DFT results

compound  symmetry  measured  method  remark  result
LaH2I3  C2/m  -  r2SCAN+rVV10  -  volume per atom 36.6 Å³/atom
NiTiO3 (nickel titanium oxide)  P1, no. 1  -  r2SCAN+U  -  bulk/shear modulus ratio 2.19; longitudinal elastic wave velocity (vl) 7.98 km s⁻¹; transverse elastic wave velocity vt 4.25 km s⁻¹; average sound velocity 4.75 km s⁻¹; Debye temp. 654 K; lower limit of lattice thermal conductivity 2.0 W/mK
YMg2Cu9 intermetallic  P63/mmc, no. 194  -  r²SCAN  -  optical absorption per unit volume of a small spherical particle in water between 400 and 700 nm 22 μm²/μm³; optical absorption per unit volume of a small spherical particle in water between 700 and 1350 nm 2.0 μm²/μm³
CoV5(PO4)6  P1  -  r2SCAN+U  -  cobalt electric field gradient (Vzz) 9.65 ×10²¹ V/m²; EFG asymmetry parameter η at the Co site 0.23; magnitude of e²qQ/h at the Co site 98.0 MHz; maximum cobalt nuclear quadrupole resonance (NQR) frequency 20.9 MHz
IrCuIn4 intermetallic  P4/mmm, no. 123  -  r²SCAN  -  average Bader charge of Ir -1.33 e; average Bader charge of Cu -0.52 e; average Bader charge of In 0.46 e
Eu5Pb3  I4/mcm  -  r²SCAN  -  magnitude of ms(Eu) with SOC 6.89 Bohr magnetons
Sr6Sb2PSe  P21/c, no. 14  -  r2SCAN+rVV10  -  volume per atom 36.1 Å³/atom
BaLaRu2Ge2 (barium lanthanum ruthenium germanide)  P4mm, no. 99  -  r²SCAN  -  optical absorption per unit volume of a small spherical particle in water between 400 and 700 nm 14 μm²/μm³; optical absorption per unit volume of a small spherical particle in water between 700 and 1350 nm 5.8 μm²/μm³
Cs2Ga2O(BO3)2  P21/c, no. 14  -  r²SCAN  -  bulk/shear modulus ratio 2.06; longitudinal elastic wave velocity (vl) 3.71 km s⁻¹; transverse elastic wave velocity vt 2.02 km s⁻¹; average sound velocity 2.25 km s⁻¹; Debye temp. 264 K; lower limit of lattice thermal conductivity 0.67 W/mK
CaB2O4  Cc, no. 9  CaB2O4 (Pccn): volume = 10.35 Å³/atom (diffraction)  r²SCAN  -  volume per atom 9.9 Å³/atom
CsSmSiS4  P212121  -  HSE06  4f levels left out  theoretical energy gap 3.82 eV
Pb2In2Si2O9  Pna21, no. 33  -  r²SCAN  -  number of electrons in occupied 6s states per Pb atom 1.8; centroid of the occupied Pb 6s PDOS (E_VBM = 0) -5.26 eV; number of electrons in occupied 6p states per Pb atom 0.9; centroid of the occupied Pb 6p PDOS (E_VBM = 0) -2.41 eV; number of electrons in occupied 5s states per In atom 0.5; centroid of the occupied In 5s PDOS (E_VBM = 0) -5.01 eV
Dy2Pd2In intermetallic  P4/mbm, no. 127  -  r²SCAN  -  real part of the dielectric constant at a wavelength of 633 nm -2.1; optical dielectric constant (imaginary part, 633 nm) 14
Sr3ZnO (strontium zinc oxide)  Pm-3m, no. 221  -  r2SCAN+rVV10  -  g(EF) 0.75 per eV per atom
Ba5P5Br3  C2/m, no. 12  -  HSE06  -  theoretical energy gap 0.00 eV
Ag3Au4In2 intermetallic  C2/m, no. 12  -  r²SCAN  -  unscreened intraband plasma energy 7.96 eV; smallest eigenvalue of the unscreened plasma frequency tensor 7.56 eV; localized surface plasmon resonance quality factor −ε1/ε2 at 633 nm 1.7; total solar absorptance of an opaque surface 19 %; visible light transmittance of a 10 nm film 34 %; width of the energy range where the principal components of Re ε differ in sign 0.00 eV